Computed values

| formula | symmetry | system | functional | result | measured |
|---|---|---|---|---|---|
| KCuO2 | Cmcm | - | r²SCAN | E$_f$ -1.16 eV atom⁻¹ | - |
| BaHfO$_6$SrZr | P4mm | - | r2SCAN+rVV10 | theoretical density 6.86 g/cm3; ΔE vs. competing phases 24 meV per atom; E$_{coh}$ 7.06 eV atom⁻¹ | - |
| SrPd2In2 | P4/nmm | wavelength: 633, thickness: 10 | PBEsol, for the best-conducting or the mean polarisation | ħω_p of the lowest plasmon (most conductive polarisation or polarisation average) 10.12 eV | - |
| C$_3$HfN$_2$Nb$_4$ | R$\bar{3}$m | - | r²SCAN | magnetization M 0.00 Bohr magnetons per atom | - |
| As$_4$Sn | R$\bar{3}$m | - | rev-vdW-DF2 | theoretical density 6.38 g/cm3; electronic density of states at the Fermi level N(E$_F$) 0.558 per eV per atom | - |
| IIrLa$_2$ | P$\bar{3}$m1 | - | PBEsol | resistivity ρ at 300 K 67.0 uOhm cm | - |
| Ca$_2$CdP$_2$ | Cmc2$_1$ | - | r2SCAN+rVV10 | volume per atom 23.4 Å^3/atom | volume = 23.95 Å³/atom (296 K, diffraction) |
| Rb2Pd3S4 | Fmmm | - | an independent-particle absorption spectrum (r2SCAN+rVV10, shifted to HSE06's gap) | birefringence at 589 nm 0.275; refractive index n (λ = 589 nm) 2.89; calculated optical absorption edge minus bandgap 0.15 eV | - |
| BClSe$_3$Tl$_4$ | R3m | - | r²SCAN | theoretical density 6.67 g/cm3; E$_{coh}$ 3.14 eV atom⁻¹ | - |
| BeCaSi | P$\bar{6}$m2 | - | linear response in PBEsol | total EPC strength 0.38 | - |
| Cr$_2$La$_3$N$_6$ | I4/mmm | - | r²SCAN | magnetization M 0.00 Bohr magnetons per atom | - |
| Nb$_3$Zr$_2$ | I4/mmm | - | PBE | volume per atom 20.0 Å^3/atom | - |
| ScAlB4 | P6/mmm | - | anisotropic Eliashberg theory in PBEsol | critical temperature within the anisotropic Migdal–Eliashberg formalism 0.0 K | - |
| ZnBN | P-3m1 | - | r2SCAN+rVV10 | magnetization M 0.00 Bohr magnetons per atom | - |
| C$_2$Mg$_2$Si | I$\bar{4}$2d | - | r²SCAN | theoretical density 2.81 g/cm3; E$_{coh}$ 4.67 eV atom⁻¹ | - |
| AsCHfNb | P$\bar{3}$m1 | - | r²SCAN | volume per atom 15.0 Å^3/atom | - |
| K$_2$NiP | P2$_1$/m | - | r2SCAN+rVV10 | theoretical density 2.10 g/cm3; E$_{coh}$ 2.96 eV atom⁻¹; electronic density of states at the Fermi level N(E$_F$) 0.277 per eV per atom | - |
| PON (phosphoryl nitride) | P$\bar{6}$2c | - | PBEsol | volume per atom 14.8 Å^3/atom | - |
| CaMgPd | P-62m | - | phonons alone in r2SCAN, at 300 K | r2SCAN electron mean free path at room temperature 20.7 nm | - |
| AgBr$_3$Pb | R3c | - | r2SCAN+rVV10 | theoretical density 5.92 g/cm3; ΔE vs. competing phases 36 meV per atom; E$_{coh}$ 2.91 eV atom⁻¹ | - |
| B$_3$F$_{12}$K$_2$Li | P$\bar{3}$c1 | - | r2SCAN+rVV10 | E$_f$ -3.23 eV atom⁻¹ | - |
| ScZrTi2Ni2 | Pmc21 | - | r²SCAN | volume-normalized absorption cross-section of a small spherical particle in water, averaged over λ = 700–1350 nm 4.5 μm² per μm³; volume-normalized absorption cross-section of a small spherical particle in water, averaged over λ = 400–700 nm 12.3 μm² per μm³ | - |
| CsCl-type indium(II) telluride | - | - | r2SCAN+rVV10 | magnetization M 0.00 Bohr magnetons per atom | - |
| Ca3Be2As4 | C2/m | temperature: 300 | Boltzmann equation in PET-MAD, on a structure that the potential relaxed and DFT didn't | Tr(κ$_L$)/3 at room temperature (BTE, ML interatomic potential) 3.19 W/mK; lattice thermal conductivity along the most conductive direction at room temperature from the Boltzmann transport equation with a machine-learned potential 4.10 W/mK; Boltzmann-transport lattice thermal conductivity κ$_l$ along the poorest-conducting direction at room temperature from a machine-learned force field 2.37 W/mK; highest-to-lowest directional ratio of lattice thermal conductivity κ$_l$ at room temperature obtained by solving the BTE with a machine learning potential (MLP) 1.73; direction-averaged LTC in the isotopically pure limit at room temperature (MLP-based phonon BTE) 3.20 W/mK; mean relative phonon linewidth at room temperature (BTE, machine-learning potential) 2.1 % | - |